Calculated properties

C18H14O2Se2 (space group P-1), ε_biax = -0.75% in the (010) plane | r²SCAN+D3(BJ) | computed bandgap energy: 0.67 eV
B2 MoTa, at the lattice parameters of MoW | GGA-PBEsol | computed bandgap energy: 0.00 eV
C10H10Br2O2 (space group Cc), at 2 GPa | HSE06+D3 | computed bandgap energy: 2.57 eV
PtCoY2 (space group P4/mmm), at the lattice parameters of Y2CoNi | r²SCAN+SOC | computed bandgap energy: 0.00 eV
Al3Cu8CoTi4 (space group P4/mmm), +1.6% (001) biaxial strain, out-of-plane dimension fixed | HISS | computed bandgap energy: 0.00 eV
SnAg4SiS6 (space group Cm), +3% shear deformation between [100] and [010] | r²SCAN | computed bandgap energy: 0.31 eV
SbSeCl (space group Cm) | HSE06+D3(BJ) | computed bandgap energy: 1.62 eV
TlPbI3 (space group Cmcm), +1.2% biaxial strain in the (001) plane | r²SCAN | computed bandgap energy: 2.49 eV [observed: unstrained TlPbI3 (Cmcm): band gap 2.25 eV (single crystal)]
PdScLiGe (space group P4/nmm) | HSE06 | computed bandgap energy: 0.00 eV
FePdS2 (space group P-6m2), -1% uniaxial strain along [0001] | HSE06 | computed bandgap energy: 0.00 eV
NiCo3MoSi7 (space group Pmm2) | HSE06 | computed bandgap energy: 0.00 eV
NiFe2B (space group I-4), +4.5% axial strain in the [100] direction | r²SCAN | computed bandgap energy: 0.00 eV
FeCe2Ge4 (space group Amm2), +2% axial strain in the [100] direction | GAM | computed bandgap energy: 0.00 eV
MgAgCaSr (space group Cm) | HSE06 | computed bandgap energy: 0.00 eV
ScRbS2 (space group P6_3/mmc), at the lattice parameters of CsScS2 | LAK | computed bandgap energy: 2.39 eV
C5H7N3O3 (space group P2_1/c), at a pressure of 6 GPa | DD-RSH-CAM | computed bandgap energy: 4.22 eV